DFT results

Task: estimate the DFT-PBE result for LiP5 (space group Pna21).
Answer: calculated band gap E_g 1.2 eV

Task: estimate the DFT-PBE result for a (11-20) slab of Pb5S3Te2 (space group R-3m) (8.6 Å film).
Answer: calculated band gap E_g 1.0 eV

Q: What does DFT-r2SCAN give for a (110) slab of CsCl-type LiAg (13.4 Å film)?
A: The calculated band gap E_g is 0.0 eV.

Task: estimate the GLLB-SC result for high-pressure rhombohedral KO3Cl.
Answer: calculated band gap E_g 7.8 eV
Experiment gives KO3Cl (P21/m) a band gap of 8.0 eV (reflection and photoemission yield spectra).

Q: What does rSCAN give for a (110) slab of zinc blende gallium monophosphide (space group F-43m) (3.9 Å film)?
A: The calculated band gap E_g is 2.1 eV.
In the lab, bulk GaP (zinc blende, F-43m) shows a band gap of 2.26 eV (indirect).

Q: What does DFT-PBE give for NiPdSi (space group F-43m)?
A: The calculated band gap E_g is 0.0 eV.

Q: What does DFT-HSE06 give for GaInN2 (space group R-3m)?
A: The calculated band gap E_g is 1.7 eV.
Measurements on In0.5Ga0.5N (alloy, wurtzite, P63mc) find a band gap of 1.75 eV (film, 295 K, optical absorption).

Task: estimate the HSE06@PBE result for In2SeS (space group P63mc).
Answer: calculated band gap E_g 1.2 eV